Simulation summary

With r²SCAN+rVV10, we obtain for AgFeSe2 (space group #7) a volume of 23.2 Å^3/atom.
With DFT (r2SCAN), we obtain for LiYGe (space group P-62m) (no spin) a bulk modulus B0 of 64 GPa.
With DFT (r2SCAN), we obtain for Mo2ReAlSi5 (space group #107) a volume of 13.4 Å^3/atom.
Calculations on LiZnFeV2O8 (space group #1) with r²SCAN+U yield an E_f of -2.15 eV atom⁻¹.
With r²SCAN+U, we obtain for Co2Nb4O13 (space group C2/m) (no spin) an E_f of -2.47 eV atom⁻¹.
With DFT (r2SCAN), we obtain for Pt2CuGa (space group #139) a bulk modulus B0 of 214 GPa.
With r²SCAN+rVV10, we obtain for BaCuN (space group #15) a bulk modulus B0 of 61 GPa.
With DFT (r2SCAN), we obtain for La2Pd2AgAl5 (space group #72) a volume of 20.4 Å^3/atom.
When Cu2O(SO4) (C2/m) is measured, the formation enthalpy is -917 kJ/mol (powder, 298.15 K, HCl solution calorimetry). With r²SCANh, we obtain for Cu2O(SO4) (space group #70) an E_f of -1.12 eV atom⁻¹.
With DFT (r2SCAN), we obtain for HgCmF5 (space group #194) an E_f of -3.10 eV atom⁻¹.
Calculations on Ba2CdPb (space group #225) with r²SCAN+rVV10 yield a modulus of rigidity (G) of 18 GPa and a Young's modulus E of 45 GPa.
With DFT (r2SCAN), we obtain for V3Mn4Sb (space group #229) a modulus of rigidity (G) of 74 GPa and a Young's modulus E of 177 GPa.
With r²SCAN+rVV10, we obtain for RbCoGe2O6 (space group #162) a bulk modulus B0 of 82 GPa.
Calculations on Rb2LiAlF6 (space group #166) with r²SCAN0 yield an E_f of -3.55 eV atom⁻¹.
Calculations on (C4H8O2)(C2I2) (space group C2/m) with r²SCAN+D4 yield a calculated VBM–CBM gap of 3.87 eV.
Calculations on Mn5CoGa2 (space group Pmn21) with DFT (r2SCAN) yield a density ρ of 7.14 g/cm^3, an atomisation energy per atom of 3.51 eV atom⁻¹ and a density of states at the Fermi level of 0.38 per eV per atom.
Calculations on Ba2MnIF5 (space group C2/m) with hybrid DFT (HSE06) yield a net magnetization of 0.00 μB/atom.
With r²SCAN+rVV10, we obtain for Ta2NbS6 (space group #193) a density ρ of 6.10 g/cm^3, a decomposition energy (negative if stable) of -2 meV atom⁻¹, an atomisation energy per atom of 5.87 eV atom⁻¹ and a density of states at the Fermi level of 0.26 per eV per atom.
With DFT (r2SCAN), we obtain for Li2YTl (space group #225) a calculated VBM–CBM gap of 0.00 eV.
With DFT (r2SCAN), we obtain for Ag3PO4 (space group #186) a calculated VBM–CBM gap of 0.53 eV.
With r²SCAN+rVV10, we obtain for Ca4MgSb4 (space group #64) a volume of 28.9 Å^3/atom.
With a test of r²SCAN's magnetic order (no splitting calculated), we obtain for Ca2CrRuO6 (space group #14) a HSE06 mean altermagnetic band splitting of 0.000 eV.
With DFT (r2SCAN), we obtain for Fe4CuP (space group #164) a volume of 11.4 Å^3/atom.
Calculations on NaMnB2O5 (space group P-1) (element: Na) with r²SCAN+U yield a calculated Eg of the Na-free host of 1.24 eV.